First-principles data

beta-Ga2O3 (space group C2/m), Cu dopant on a Ga site (4-fold site), substituted fraction x = 1/12 by hybrid DFT (HSE06) -> calculated largest gap near EF 1.779 eV, calculated highest occupied to lowest unoccupied eigenvalue gap 1.779 eV, total spin magnetic moment of the cell 2 Bohr magnetons, largest on-site spin moment 1.050 Bohr magnetons; vs experiment: undoped Ga2O3 (C2/m): band gap 4.9 eV (bulk)
pyrochlore In2Si2O7, Cu dopant on a Si site, substituted fraction x = 1/8 by hybrid DFT (HSE06) (remark: doubtful) -> calculated largest gap near EF 1.351 eV
monoclinic PdTe2O5 (space group C2/c), neutral O self-interstitial, 32-atom host supercell by DFT (r2SCAN) -> calculated largest gap near EF 0.688 eV, calculated highest occupied to lowest unoccupied eigenvalue gap 0.688 eV
anti-bixbyite Mg3N2, Ge dopant on a N site (site 2 of 2), substituted fraction x = 1/16 by DD-r²SCANH (remark: doubtful) -> calculated largest gap near EF 1.582 eV; vs experiment: undoped Mg3N2 (Ia-3): band gap 2.8 eV
monoclinic GaAgSe2O8 (space group C2/m), neutral Ag-on-Ga antisite, 48-atom host supercell by hybrid DFT (HSE06) -> calculated largest gap near EF 1.724 eV, calculated highest occupied to lowest unoccupied eigenvalue gap 0.174 eV, total spin magnetic moment of the cell 2 Bohr magnetons, largest on-site spin moment 0.684 Bohr magnetons
tetragonal Ge2Si5 (space group I-4m2), Sn dopant on a Ge site (site 2 of 2), Sn doping level: 25% by GW (G0W0@r²SCAN) -> calculated largest gap near EF 0.695 eV, calculated highest occupied to lowest unoccupied eigenvalue gap 0.695 eV
Mg2PN3 (space group Cmc21), In substituting for Mg, 1 in 16 by BEEF-vdW -> calculated largest gap near EF 2.271 eV, calculated highest occupied to lowest unoccupied eigenvalue gap 0.105 eV; vs experiment: undoped Mg2PN3 (Cmc21): optical gap 5.0 eV (at an unstated temperature, by diffuse reflectance spectroscopy)
thortveitite-type Y2Si2O7, vanadium dopant on a Si site, substituted fraction x = 1/6 by DD-r²SCANH -> calculated largest gap near EF 5.290 eV, calculated highest occupied to lowest unoccupied eigenvalue gap 5.290 eV, total spin magnetic moment of the cell 1 Bohr magnetons, largest on-site spin moment 0.804 Bohr magnetons
tetragonal Zn2Cd3Mg3Se8 (space group P-4), In dopant on a Cd site (site 2 of 2), substituted fraction x = 1/6 by hybrid DFT (HSE06) -> calculated largest gap near EF 2.030 eV, calculated highest occupied to lowest unoccupied eigenvalue gap 0.000 eV
monoclinic NbOCl2Br (space group C2), Te dopant on a Br site, substituted fraction x = 1/6 by DFT-PBEsol (remark: doubtful) -> calculated largest gap near EF 0.638 eV
monoclinic Zn2Mg2S3Se (space group Pm), P dopant on a S site (site 1 of 3), substituted fraction x = 1/12 by DFT (r2SCAN) -> calculated largest gap near EF 2.331 eV, calculated highest occupied to lowest unoccupied eigenvalue gap 0.353 eV
alpha-NiMoO4 (space group C2/m), W substituting for Mo (site 1 of 2), 25% W by r²SCANh -> calculated largest gap near EF 3.827 eV, calculated highest occupied to lowest unoccupied eigenvalue gap 3.827 eV, total spin magnetic moment of the cell 8 Bohr magnetons, largest on-site spin moment 1.720 Bohr magnetons; vs experiment: undoped NiMoO4 (C2/m): optical gap 2.81 eV (powder, UV-Vis diffuse reflectance)
tetragonal CdSiP2 (space group I-42d), Br dopant on a P site, substituted fraction x = 1/16 by hybrid DFT (HSE06) -> calculated largest gap near EF 1.179 eV, calculated highest occupied to lowest unoccupied eigenvalue gap 0.735 eV; vs experiment: undoped CdSiP2 (I-42d): band gap 2.2 eV
wurtzite-stannite Cu2MgSiS4, Cd dopant on a Cu site, substituted fraction x = 1/8 by mBEEF -> calculated largest gap near EF 1.700 eV, calculated highest occupied to lowest unoccupied eigenvalue gap 0.000 eV; vs experiment: undoped Cu2MgSiS4 (orthorhombic, Pmn21): band gap 3.2 eV
tetragonal Pt4Ti4GeSi3 (space group I-42m) by DD-RSH-CAM -> calculated largest gap near EF 1.514 eV, calculated highest occupied to lowest unoccupied eigenvalue gap 1.514 eV
tetragonal Bi2OS2 (space group P4/nmm), P dopant on a S site (1-fold site), P doping level: 25% by DFT (LDA) (remark: doubtful: the moment doesn't fit the electron count, so bands are partly filled on this k-mesh) -> calculated largest gap near EF 0.412 eV, calculated highest occupied to lowest unoccupied eigenvalue gap 0.000 eV; vs experiment: Bi2OS2 (P4/nmm): optical gap 0.99 eV (from a Tauc plot that assumes a direct transition, at an unstated temperature, by diffuse reflectance, on a powder)
wurtzite ZnTe (space group P63mc), Ca dopant on a Zn site, substituted fraction x = 1/18 by M05 -> calculated largest gap near EF 3.137 eV, calculated highest occupied to lowest unoccupied eigenvalue gap 3.137 eV; vs experiment: ZnTe (P63mc): band gap 2.3 eV (nanostructure, micro-photoluminescence of single nanowires at room temperature)
monoclinic ZnCdSiO4 (space group Cm), Sb dopant on a Zn site (3-fold site), substituted fraction x = 1/4 by r²SCAN+D3(BJ)-ATM -> calculated largest gap near EF 1.334 eV, calculated highest occupied to lowest unoccupied eigenvalue gap 0.000 eV
rhombohedral AlGa5InAs7 (space group R3m), neutral interstitial F atom, 42-atom host supercell by hybrid DFT (HSE06) -> calculated largest gap near EF 1.086 eV, calculated highest occupied to lowest unoccupied eigenvalue gap 0.000 eV
Mg15PdC8 (space group F-43m) by DFT (LDA) -> calculated largest gap near EF 1.143 eV, calculated highest occupied to lowest unoccupied eigenvalue gap 0.000 eV
triclinic AlGaMgSe2Te2 (space group P1), S dopant on a Se site (site 2 of 2), S doping level: 10% by TASK -> calculated largest gap near EF 2.724 eV, calculated highest occupied to lowest unoccupied eigenvalue gap 2.724 eV
tetragonal In5P4As (space group I-4), neutral As-on-P antisite, 30-atom host supercell by B3LYP -> calculated largest gap near EF 1.526 eV, calculated highest occupied to lowest unoccupied eigenvalue gap 1.526 eV
monoclinic Ga4CaO7 (space group C2/c) by DFT (LDA) -> calculated largest gap near EF 2.645 eV, calculated highest occupied to lowest unoccupied eigenvalue gap 2.645 eV
kesterite Cu2ZnGeS4 (space group I-4), Ni substituting for Ge, 1 in 5 by r²SCAN+rVV10 -> calculated largest gap near EF 0.544 eV, calculated highest occupied to lowest unoccupied eigenvalue gap 0.000 eV; vs experiment: undoped Cu2ZnGeS4 (I-4): band gap 2.25 eV (single crystal, spectroscopic ellipsometry at room temperature)